AgAu3 (Pm-3m), constrained to the CuAu3 lattice
functional: DFT-PBEsol
Poisson's ratio (Hill average): 0.410
longitudinal speed of sound in a polycrystal: 4.032 km/s
transverse speed of sound in a polycrystal: 1.578 km/s
elastic Debye temperature: 212.7 K

In4Ga3AlN8 (P3m1)
functional: MACE-MPA-0 (machine-learned potential)
shear modulus (Hill average): 61.59 GPa
Young's modulus (Hill average): 158.8 GPa
elastic constant C11: 206.1 GPa
elastic constant C12: 81.15 GPa
elastic constant C13: 75.97 GPa
elastic constant C33: 258.7 GPa

CrFeBr4 (Cm)
functional: DFT (LDA)
net moment: 1.31 μB/atom

ZrTaTe4 (P-3m1), +0.75% uniaxial strain along [11-20]
functional: r2SCAN+rVV10
density of states within about 0.2 eV of the Fermi level: 0.522 states/eV per atom

Ge2TaSbTe5 (P3m1)
functional: rev-vdW-DF2
density: 7.025 g/cm³
mean distance to the nearest neighbour: 2.834 Å
lattice constant a: 3.912 Å
lattice constant c: 19.37 Å
mean distance from the Ta site to its 6 nearest neighbours: 2.840 Å

Ga2AlAs3 (Imm2), ε_biax = +0.8% in the (001) plane
functional: DFT-PBEsol
lowest optical phonon at the zone centre (negative if imaginary): 74.97 cm⁻¹

Mg2Zn2SeTe3 (Fmm2), uniaxial strain ε = -0.5% along [100]
functional: MACE-MPA-0 (machine-learned potential)
energy relative to the unstrained cell: 0.108 meV/atom
uniaxial stress, positive in tension: -0.230 GPa

V2WNb2C5 (R-3m)
functional: DFT-PBEsol
energy of formation: -0.40 eV/atom

HgCdSTe (R3m)
functional: SevenNet-0 (machine-learned potential)
shear modulus (Hill average): 9.16 GPa
Young's modulus (Hill average): 25.40 GPa
elastic constant C11: 49.07 GPa
elastic constant C12: 29.33 GPa
elastic constant C13: 29.74 GPa
elastic constant C33: 63.47 GPa

Zn2SeTe (R3m), uniaxial strain ε = -1% along [0001]
functional: DFT-PBEsol
energy relative to the unstrained cell: 0.752 meV/atom
uniaxial stress, positive in tension: -0.880 GPa

Ge3C (P63mc)
functional: MS2
remark: doubtful: it includes the strain energy of another functional's geometry
energy of formation: 0.58 eV/atom

W2CrAlN2 (P4mm), ε_biax = -1.5% in the (001) plane
functional: DFT-PBEsol
strain normal to the (001) plane: 3.270 %

CoZnTe2 (P-3m1), -1.5% uniaxial strain along [11-20]
functional: DFT-PBEsol
volume: 19.6 Å³/atom

CaMnF4 (I4/mcm)
functional: DFT-r2SCAN
net moment: 0.83 μB/atom

PdNiAgIn2 (P3m1), ε_biax = -1.5% in the (0001) plane
functional: MACE-MPA-0 (machine-learned potential)
volume: 18.4 Å³/atom

B2 AuMg (Pm-3m)
functional: DFT-PBE
volume: 18.0 Å³/atom
observed: volume = 17.31 Å³/atom (diffraction)

CuBiSeCl2 (Cmcm), constrained to the CuBiSCl2 lattice
functional: MS2
mean electron mass: 0.40 m_e

CaRuO2Se (P4/mmm)
functional: DFT (LDA)
volume: 15.3 Å³/atom

GaB2N2P (P3m1), at 8 GPa
functional: MACE-MPA-0 (machine-learned potential)
volume: 9.3 Å³/atom

wurtzite GaAs (P63mc)
functional: DFT-PBEsol
elastic Debye temperature: 326.1 K
observed: GaAs (phase not stated): Debye temperature = 359 K (150 K, calorimetric)

SrCaTi2O6 (P4/mmm)
functional: DFT-r2SCAN
density: 4.519 g/cm³
mean distance to the nearest neighbour: 2.103 Å
lattice constant a: 5.497 Å
lattice constant c: 3.884 Å
mean distance from the Sr site to its 12 nearest neighbours: 2.756 Å

Cu3TeS3Cl (R3m), ε_biax = -0.5% in the (11-20) plane
functional: PW91
remark: doubtful
hole mass (harmonic mean over directions): 0.912 m_e

Al4ZrC4 (P-3m1), [1-100] axis strained by +2%, remaining dimensions unchanged
functional: PET-MAD-S 1.6 (machine-learned potential)
energy relative to the unstrained cell: 4.922 meV/atom
uniaxial stress, positive in tension: 6.576 GPa

CuPt-type InAlP2
functional: GW (G₀W₀@PBEsol)
calculated band gap: 1.96 eV
observed: In0.5Al0.5P (zincblende random alloy, F-43m): smallest direct gap = 2.6 eV (film, low-temperature optical absorption)

RhCu (Pmma)
functional: DFT-PBE
density of states within about 0.4 eV of the Fermi level: 1.253 states/eV per atom
spin polarisation near the Fermi level: -16.44 %
largest spin moment on one atom: 0.647 μB
energy relative to the P-6m2 order: 23.24 meV/atom

Fe2SnSi (P-6m2)
functional: DFT-PBEsol
density of states within about 0.4 eV of the Fermi level: 0.912 states/eV per atom
spin polarisation near the Fermi level: -57.70 %
largest spin moment on one atom: 1.188 μB

In7GaGeSe7 (P3m1)
functional: rev-vdW-DF2
energy of formation: -0.35 eV/atom

Ca2Mn2N (P4/mmm), ε_biax = -0.5% in the (001) plane
functional: r2SCAN+rVV10
density of states within about 0.4 eV of the Fermi level: 0.625 states/eV per atom

NiB (P63/mmc)
functional: WC
density of states within about 0.2 eV of the Fermi level: 0.549 states/eV per atom
mean Fermi velocity: 3.935 10⁵ m/s

double perovskite La2CrFeO6 (R-3), [0001] axis strained by -3%, remaining dimensions unchanged
functional: DFT-PBE
remark: not the ground state; doubtful
net moment: 0.50 μB/atom

InBiS2 (P-6m2), P = 6 GPa
functional: DFT-PBE
volume: 25.7 Å³/atom

ZrRuN2 (R-3m), [11-20] axis strained by +3%, remaining dimensions unchanged
functional: HSE06@PBE
calculated band gap: 1.63 eV